Calculations on tetragonal CaGe2Ir2 in I4/mmm with r2SCAN-L yield a formation energy of -0.5 eV per atom. With PBEsol, we obtain for AlSb in F-43m a volume of 29 Å³ per atom. As measured, AlSb (F-43m) has a volume of 28.86 Å³/atom (diffraction). With HSE06, we obtain for triclinic As7P5Ru3 in P1 a calculated smallest direct gap of 1.791 eV. With HSE06+BSE, we obtain for rhombohedral FrI2K in R-3m (+1.5% biaxial strain in the (0001) plane) a refractive index at 589 nm with excitons of 1.937. With HISS, we obtain for SrMgZn2 in R-3m (on the lattice of SrMgCu2) a lowest optical phonon at the zone centre (negative if imaginary) of 89.27 cm⁻¹. With PBEsol, we obtain for trigonal AlAs3In3P in P3m1 a lowest optical phonon at the zone centre (negative if imaginary) of 35.23 cm⁻¹, a mean lattice thermal conductivity at 300 K of 13.20 W/(m K), a lattice thermal conductivity across the c axis at 300 K of 14.42 W/(m K), a lattice thermal conductivity along the c axis at 300 K of 10.76 W/(m K) and a mean lattice thermal conductivity at 300 K with a single isotope of each element of 13.22 W/(m K). Calculations on rhombohedral As2B5P2Sb in R3m with optB88-vdW yield a calculated smallest direct gap of 1.715 eV. Calculations on orthorhombic CdP2 with SevenNet-0 (machine-learned potential) yield a formation energy of -0.2 eV per atom. With r2SCAN, we obtain for scheelite-type CaMoO4 (+3% uniaxial strain along [110], other dimensions held) a lowest optical phonon at the zone centre (negative if imaginary) of 116.9 cm⁻¹. Calculations on cubic Ba3F8Ra in Pm-3m with HSE06 yield a volume of 20 Å³ per atom. Calculations on trigonal Al3InP2Sb2 in P3m1 (+1.5% uniaxial strain along [1-100]) with r2SCAN (remark: without LO-TO splitting) yield a highest zone-center phonon of 435 cm⁻¹. Calculations on monoclinic CoInSi in P2_1/m (+3% biaxial strain in the (010) plane) with vdW-DF3-opt2 yield a density of states within about 0.2 eV of the Fermi level of 0.533 states/eV per atom.